Calculated properties

C6H12AgN2O8 (P-1), pressure: 8 GPa
functional: r2SCAN+D3(BJ)
mean atomic volume: 7.3 Å3/atom

TaMoCo3Ni3 (Amm2)
functional: DFT-r2SCAN
bulk modulus B: 267 GPa

MoWPt4Si6 (Pm), under biaxial strain of -1% in the (001) plane
functional: DFT-r2SCAN
average DOS within approximately ±0.4 eV of the Fermi level: 0.200 states/eV per atom
strain energy per atom: 3.984 meV per atom
average in-plane normal stress (+ tensile, − compressive): -4.236 GPa

MgTiRh4Zn2 (P4/mmm), strained +1.2% in shear between [100] and [001]
functional: DFT-HSE06
average DOS within approximately ±0.2 eV of the Fermi level: 0.291 states/eV per atom

cubic Laves phase TaCr2
functional: PET-OMat-S (machine-learned potential)
formation enthalpy: -0.13 eV/atom
experimental value: formation enthalpy = -26.99 kJ/mol, or -0.09323 eV/atom (298 K, heat capacity combined with earlier thermochemical measurements)

C4H20B4Cl2N2O6 (P-1)
functional: rVV10
theoretical Eg: 3.80 eV

MgZnSe2 (R3m), under biaxial strain of +0.8% in the (10-10) plane
functional: PET-MAD-S 1.6+D3(BJ) (machine-learned potential)
mean atomic volume: 24.3 Å3/atom

Pd4Cu3Ge (I4/mmm)
functional: DFT (LDA)
remark: doubtful: it includes the strain energy of another functional's geometry
formation enthalpy: -0.25 eV/atom

PdV2Se6 (C2/m)
functional: r2SCAN+D3(BJ)
lattice parameter a: 12.96 Å
lattice parameter b: 3.415 Å
c-axis lattice parameter: 8.304 Å
volumetric mass density: 6.342 g/cm^3
average nearest-neighbor distance: 2.470 Å
conventional unit cell angle β: 103.6 °

AsCl3 (R-3)
functional: N12
theoretical Eg: 4.02 eV

Mg2Zn4Se5S (P1)
functional: vdW-DF
harmonic mean of the directional hole effective masses: 0.370 m₀

Li2SiSe2S (Cmc21)
functional: MACE-MPA-0 (machine-learned potential)
mean atomic volume: 22.3 Å3/atom

C46H54Si2 (P-1), pressure: 2 GPa
functional: DD-RSH-CAM
theoretical Eg: 2.25 eV

TaSe2 (R-3m), uniaxial strain ∥ [1-100]: +1.6%
functional: rev-vdW-DF2
average DOS within approximately ±0.2 eV of the Fermi level: 0.563 states/eV per atom
average Fermi velocity: 4.834 10⁵ m/s
strain energy per atom: 2.051 meV per atom
uniaxial normal stress (compression negative): 1.844 GPa

Cs2InSb (P21/m), ε = +1% along [010], all other strain components zero
functional: DFT-PBEsol
remark: doubtful: the gap is so narrow that the bands may be inverted
electron band mass: 0.56 m₀

Ca5Ir3S12 (P-62m)
functional: vdW-DF3-opt1
average DOS within approximately ±0.4 eV of the Fermi level: 0.669 states/eV per atom

CoNiSi (Pnma), pressure: 15 GPa
functional: DFT-PBEsol
mean atomic volume: 9.9 Å3/atom

Mg2HgZnSeTe3 (Pmm2)
functional: DFT-PBEsol
formation enthalpy: -0.59 eV/atom

Ca2CoO2Cl2 (I4/mmm)
functional: r2SCAN+rVV10
formation enthalpy: -2.47 eV/atom

YGaO3 (Pm-3m)
functional: DFT-PBEsol
mean atomic volume: 10.9 Å3/atom

B19 MoRh
functional: SCAN
average DOS within approximately ±0.2 eV of the Fermi level: 0.747 states/eV per atom
average Fermi velocity: 5.315 10⁵ m/s

Ti4CoHg3 (P4/mmm), with the lattice vectors of Ti4CoZn3
functional: DFT-r2SCAN
theoretical Eg: 0.00 eV

Hf4InC2Sb (P-6m2)
functional: TPSS
theoretical Eg: 0.00 eV

W5Te8 (C2/m), uniaxial strain ∥ [001]: -0.75%
functional: optB88-vdW
theoretical Eg: 0.00 eV